Q: What does PBEsol+SOC give for YRhC (space group #131) (keeping the YCoC lattice)?
A: The near-Fermi-level density of states (DOS, window half-width ≈ 0.2 eV) is 0.483 states/eV per atom.

Q: What does DFT (r2SCAN) give for ZnAl4As4S (space group #160)?
A: The elastic-constant Debye temperature T_D is 396.4 K.

Task: estimate the hybrid DFT (HSE06) result for ordered Sn0.5625Si0.4375 (space group #156) (remark: doubtful: it includes the strain energy of another functional's geometry).
Answer: formation energy per atom 0.2 eV/atom

Task: estimate the EAM (force field) result for TiNiCo6 (space group #123) (P4/mmm site ordering, fraction of unlike pairs = 33%).
Answer: energy per atom referenced to the Fm-3m atomic arrangement -9.690 meV atom⁻¹

Q: What does DFT (r2SCAN) give for PbSnSTe (space group #160)?
A: The electron band mass is 0.13 m_0.

Task: estimate the MACE-MPA-0 (machine-learned potential) result for CuIn2AlO5 (space group #156) (remark: doubtful: it includes the strain energy of another functional's geometry).
Answer: formation energy per atom -1.5 eV/atom

Task: estimate the DFT (PBEsol) result for AuAg2In2 (space group #107).
Answer: formation energy per atom -0.1 eV/atom

Task: estimate the rev-vdW-DF2 result for Ti4SnSe10 (space group P-3m1).
Answer: formation energy per atom -1.0 eV/atom

Q: What does r2SCAN+rVV10 give for SrPtGe2 (space group R-3m)?
A: The V/N is 22 Å3/atom.

In the lab, MgGeO3 (Pbca) shows an optical gap of 5.68 eV (polycrystal, 295 K, diffuse reflectance).
Task: estimate the r2SCAN+rVV10 result for ilmenite-type MgGeO3 (space group R-3).
Answer: theoretical band-gap energy 4.9 eV

Task: estimate the mBJ result for Na2LiPSe4 (space group I-4).
Answer: hole effective mass (harmonic mean over directions) 1.196 m_0 and median optical excitation energy 7.166 eV

Task: estimate the hybrid DFT (HSE06) result for PbSi3C2Ge2 (space group P-4m2).
Answer: near-Fermi-level density of states (DOS, window half-width ≈ 0.2 eV) 0.144 states/eV per atom

Task: estimate the BEEF-vdW result for vysotskite (PdS) (-1.2% [100] uniaxial strain).
Answer: energy relative to the unstrained structure 0.755 meV atom⁻¹ and uniaxial stress (tension positive) -1.080 GPa

Q: What does DFT (PBEsol) give for Fe2Mn (space group #12) (+3% [010] uniaxial strain)?
A: The lattice constant a is 7.613 Å, the unit-cell parameter b is 3.548 Å, the c-axis lattice parameter is 2.426 Å, the ρ is 8.815 g/cm³, the average nearest-neighbor distance ⟨d_NN⟩ is 2.416 Å and the minimum first-shell distance around Mn is 2.416 Å.

Task: estimate the PBEsol+D3 result for Cd2LuSbO6 (space group C2/m).
Answer: V/N 12 Å3/atom

Task: estimate the DFT (r2SCAN) result for La3Pt2N3P2 (space group #139).
Answer: near-Fermi-level density of states (DOS, window half-width ≈ 0.2 eV) 0.299 states/eV per atom

Q: What does r2SCAN+D3(BJ)-ATM give for RuPd8 (space group I4/mmm)?
A: The near-Fermi-level density of states (DOS, window half-width ≈ 0.2 eV) is 0.874 states/eV per atom, the spin polarization around the Fermi energy is -39.02 % and the maximum site-projected spin moment is 2.477 μB.

Q: What does PET-MAD-S 1.6+D3(BJ) (machine-learned potential) give for ZrICl (space group #2)?
A: The formation energy per atom is -1.6 eV/atom.

Q: What does DFT (r2SCAN) give for CePt2Zn3 (space group #191) (biaxial ε_∥ = -1%, (0001) plane)?
A: The theoretical band-gap energy is 0.0 eV.

Q: What does DFT (PBEsol) give for LuGaF6 (space group R-3)?
A: The formation energy per atom is -3.3 eV/atom.

Experiment gives GeO2 (phase not stated) a formation enthalpy of -580 kJ/mol, or -2.004 eV/atom (298 K).
Task: estimate the DFT-LDA result for GeO2 (space group #141).
Answer: formation energy per atom -1.8 eV/atom

Task: estimate the DFT (r2SCAN) result for Al8N2P4SbAs (space group #38) (-0.75% [001] uniaxial strain).
Answer: lattice constant a 7.663 Å, unit-cell parameter b 7.487 Å, c-axis lattice parameter 10.29 Å, ρ 3.174 g/cm³, average nearest-neighbor distance ⟨d_NN⟩ 2.164 Å and minimum first-shell distance around P 2.335 Å

Task: estimate the DFT (r2SCAN) result for CaPdO3 (space group #194).
Answer: hole effective mass (harmonic mean over directions) 2.033 m_0

Q: What does HSE12s give for NaCl-type NpS (biaxial ε_∥ = +2.4%, (001) plane) (remark: doubtful: the cells may be in different spin or electronic states, so their differences needn't come from the stated change)?
A: The V/N is 23 Å3/atom.